First-principles data

LAK gives CdTe (+2% biaxial strain in the (001) plane) (remark: without LO-TO splitting) a highest zone-center phonon frequency of 126 cm⁻¹. As measured, unstrained CdTe (F-43m) has a highest zone-centre phonon of 141 cm⁻¹ (Raman scattering).
SevenNet-0 (machine-learned potential) predicts that rock-salt HfN (Fm-3m) (remark: without LO-TO splitting) has a highest zone-center phonon frequency of 346 cm⁻¹.
PET-OMAD-S (machine-learned potential) predicts that half-Heusler YNiBi (remark: without LO-TO splitting) has a highest zone-center phonon frequency of 186 cm⁻¹.
PBEsol predicts that CaMg2Sb2 (No. 164) (at 1 GPa) (remark: without LO-TO splitting) has a highest zone-center phonon frequency of 249 cm⁻¹.